Measurements on Al3Ta (D022, I4/mmm) at ambient pressure find a = 3.839, c = 8.535 Å. Measurements on Al3Ta (I4/mmm) at ambient pressure find a density of 7.02 g/cm³ (298 K). At the DFT (PBEsol) level, D022 Al3Ta (under 16 GPa pressure) shows a lattice constant a of 3.709 Å, a lattice constant c of 8.224 Å, a density of 7.688 g/cm³, a mean distance to the nearest neighbour of 2.623 Å, a shortest distance from Ta to its first shell of neighbours of 2.623 Å and a longest distance from Ta to its first shell of neighbours of 2.769 Å.

According to DFT (PBEsol), YRu3Si2 (P6/mmm) (-2% biaxial strain in the (0001) plane) has a lattice constant a of 5.381 Å, a lattice constant c of 3.695 Å, a density of 8.032 g/cm³, a mean distance to the nearest neighbour of 2.529 Å, a shortest distance from Si to its first shell of neighbours of 2.414 Å and a longest distance from Si to its first shell of neighbours of 2.414 Å.

At the DFT (PBE) level, trigonal Mo2N3Zr (P-3m1, #164) ((0001) biaxial strain, ε = +1%) shows a lattice constant a of 3.028 Å, a lattice constant c of 16.46 Å, a density of 8.261 g/cm³, a mean distance to the nearest neighbour of 2.186 Å, a shortest distance from N to its first shell of neighbours of 2.138 Å and a longest distance from N to its first shell of neighbours of 2.338 Å.

Experiment gives BLaPd3 (Pm-3m) at ambient pressure a = 4.229 Å (diffraction). At the DFT (r2SCAN) level, cubic BLaPd3 (Pm-3m, #221) (under 8 GPa pressure) shows a lattice constant a of 4.317 Å, a density of 9.681 g/cm³, a mean distance to the nearest neighbour of 2.337 Å, a shortest distance from Pd to its first shell of neighbours of 2.158 Å, a longest distance from Pd to its first shell of neighbours of 2.158 Å and a change in volume of -5.064 %.

According to PBE+D3(BJ), Ta4S3Se5 (Pm) (-1% biaxial strain in the (001) plane) has a lattice constant a of 5.793 Å, a lattice constant b of 3.342 Å, a lattice constant c of 12.56 Å, a density of 8.298 g/cm³, a mean distance to the nearest neighbour of 2.509 Å and a shortest distance from S to its first shell of neighbours of 2.447 Å.

In the lab, unstrained MoTe2 (2H, P63/mmc) shows a = 3.519, c = 13.964 Å (slightly Te-deficient, MoTe2-x with x 0.01 to 0.1). In the lab, unstrained MoTe2 (hexagonal, P63/mmc) shows a density of 7.78 g/cm³ (powder, theoretical density from lattice constants). According to rev-vdW-DF2, 2H-MoTe2 (P6_3/mmc, #194) ((0001) biaxial strain, ε = -1.5%) has a lattice constant a of 3.481 Å, a lattice constant c of 14.17 Å, a density of 7.839 g/cm³, a mean distance to the nearest neighbour of 2.722 Å, a shortest distance from Mo to its first shell of neighbours of 2.722 Å and a longest distance from Mo to its first shell of neighbours of 2.722 Å.

According to DFT (PBE), monoclinic Co2O4PdPt (P2/m, #10) ((010) biaxial strain, ε = +1.5%) has a lattice constant a of 5.032 Å, a lattice constant b of 2.819 Å, a lattice constant c of 6.278 Å, a density of 9.356 g/cm³, a mean distance to the nearest neighbour of 1.948 Å and a shortest distance from Pd to its first shell of neighbours of 2.050 Å.

According to DFT (PBE), SnGe2Si7 (R3m) (+1.5% biaxial strain in the (0001) plane) has a lattice constant a of 4.045 Å, a lattice constant c of 48.61 Å, a density of 3.331 g/cm³, a mean distance to the nearest neighbour of 2.404 Å, a shortest distance from Ge to its first shell of neighbours of 2.433 Å and a longest distance from Ge to its first shell of neighbours of 2.675 Å.